Within r²SCAN+U, Na2CoGeO4 (space group Pc) is found to have a volume per atom of 13 A^3/atom. Experiment gives it a volume of 13.38 Å³/atom (diffraction).

Fe2Ga5 (space group I4/mmm) was studied in r2SCAN, where its volume per atom equals 16 A^3/atom.

Within r2SCAN, Zr4FeNi (space group I422) is found to have a volume per atom of 19 A^3/atom.

Within r2SCAN, Mg2SrP2 (space group I4/mmm) is found to have a volume per atom of 23 A^3/atom.